Simulation summary

orthorhombic ZrSi2 in Fddd, with the lattice vectors of TiSi2 | PBE | theoretical bandgap 0.0 eV [observed: unstrained ZrSi2 (phase not stated): band gap 0 eV (metallic, no gap)]
8H-SiC in P6_3mc, initial space group P63mc, form 2 | LDA | theoretical bandgap 1.8 eV [observed: band gap 2.86 eV (8H, indirect, exciton gap)]
hexagonal CdTe, 4.5 GPa | HSE06@PBE | theoretical bandgap 1.7 eV [observed: CdTe (P63mc): band gap 1.47 eV (film, UV-Vis absorption)]
trigonal MgCdSe2 in P3m1 | PBEsol | theoretical bandgap 1.3 eV
pyrite FeS2 in Pa-3 | GW (G₀W₀@PBE) (remark: doubtful: the gap is so narrow that the bands may be crossed or inverted) | theoretical bandgap 0.0 eV
TiMo in Pm-3m, on the lattice of TiRu | PBEsol | theoretical bandgap 0.0 eV
tetragonal InBN2 in P-4m2, ε_biax = +0.5% in the (001) plane | B3LYP | theoretical bandgap 2.5 eV
tetragonal InGa2AlAs4 in P-4m2 | GW (G₀W₀@PBE) | theoretical bandgap 1.1 eV
GaN | GW (G₀W₀@PBEsol) | theoretical bandgap 3.2 eV [observed: band gap 3.39 eV (2H, direct)]
CuAu-ordered InGaP2 in P-4m2, ε_biax = +1% in the (001) plane | HSE06@PBE | theoretical bandgap 1.7 eV [observed: unstrained InGaP2 (phase not stated): band gap 1.8 eV]
tetragonal Ta2GeSi3 in P4mm | PBEsol | theoretical bandgap 0.0 eV [observed: TaGe0.5Si1.5 (alloy): band gap 0 eV (metallic, no gap)]
tetragonal Ca2ZnN2 in I4/mmm, 16 GPa | PBE | theoretical bandgap 0.4 eV [observed: Ca2ZnN2 (I4/mmm): optical gap 1.6 eV (roughly, an indirect gap, at 300 K, by diffuse reflectance, on a polycrystal)]
rhombohedral RbO3Cl in R3m, with the lattice vectors of RbO3Br | HSE06@PBE | theoretical bandgap 7.0 eV
trigonal MgZnO2 in P3m1, ε_biax = +1.5% in the (0001) plane | GW (G₀W₀@PBE) | theoretical bandgap 3.5 eV [observed: Mg0.5Zn0.5O (alloy): band gap 4.5 eV (film, metastable solid solution)]
trigonal Hg2ZnTe3 in P3m1 | LDA | theoretical bandgap 0.0 eV
rock-salt CaO in Fm-3m, -1.6% uniaxial strain along [111] | GLLB-SC | theoretical bandgap 7.2 eV [observed: unstrained CaO (Fm-3m): band gap 7.0 eV]